N1 Ti2 (P4₂/mnm); DFT-r2SCAN; formation energy per atom -1.45 eV per atom; vs measured: formation enthalpy = -397.4 kJ/mol (handbook value quoted as experimental)
MnP-type PdSi; optB88-vdW//rev-vdW-DF2 (remark: counts from a falsely ferromagnetic state of an element); formation energy per atom -0.45 eV per atom; vs measured: formation enthalpy = -57.7 kJ/mol, or -0.299 eV/atom (298 K)
β′-MoO₃; r²SCAN+rVV10//rev-vdW-DF2 (remark: not checked against measurements); formation energy per atom -2.09 eV per atom; vs measured: MoO3 (molybdite, Pnma): formation enthalpy = -745.2 kJ/mol, or -1.931 eV/atom (298 K)
Si3 Ti5 (P6₃/mcm); r²SCAN+rVV10//rev-vdW-DF2; formation energy per atom -0.83 eV per atom; vs measured: formation enthalpy = -579 kJ/mol (hexagonal)
Ta3P (P42/nbc); RPBE//rev-vdW-DF2 (remark: not checked against measurements); formation energy per atom (from solid Ta and black phosphorus) -0.60 eV per atom
Cu1 P10 (P1̄); optB88-vdW//rev-vdW-DF2 (remark: not checked against measurements); formation energy per atom (from solid Cu and black phosphorus) -0.06 eV per atom
C1 Zr1 (Fm3̄m); r²SCAN+rVV10 on rescaled r²SCAN geometries; formation energy per atom -1.07 eV per atom; vs measured: formation enthalpy = -45 kcal/mol, or -0.976 eV/atom (298 K)
WP2 (Cmc21); optB88-vdW//rev-vdW-DF2 (remark: not checked against measurements); formation energy per atom (from solid W and black phosphorus) -0.37 eV per atom
gamma-brass (Cu₅Zn₈); optB88-vdW//rev-vdW-DF2 (remark: not checked against measurements); formation energy per atom -0.10 eV per atom; vs measured: formation enthalpy = -158 kJ/mol (298 K)
Al2 Cu1 (I4/mcm); optB86b-vdW on r²SCAN geometries; formation energy per atom -0.16 eV per atom; vs measured: formation enthalpy = -9.75 kcal/mol (298 K)
Ru4 Si3 (Pnma); optB88-vdW//rev-vdW-DF2; formation energy per atom -0.41 eV per atom
Ni3Al4 (Ia-3d); rev-vdW-DF2; formation energy per atom -0.64 eV per atom
Si2 Zr1 (Cmcm); RPBE on rescaled r²SCAN geometries; formation energy per atom -0.63 eV per atom; vs measured: formation enthalpy = -151.1 kJ/mol (orthorhombic)
Al1 Br3 (P2₁/c); rev-vdW-DF2 (remark: not checked against measurements); formation energy per atom (from solid Al and Br₂ gas) -1.33 eV per atom
B13N2 (R-3m); optB88-vdW//rev-vdW-DF2 (remark: not checked against measurements; has imaginary modes); formation energy per atom (from α-boron and N₂ gas) -0.24 eV per atom
α-quartz SiO₂; r²SCAN+rVV10//rev-vdW-DF2 (remark: not checked against measurements); formation energy per atom -3.05 eV per atom; vs measured: formation enthalpy = -910.9 kJ/mol, or -3.147 eV/atom (298 K, Kubaschewski thermochemical tables)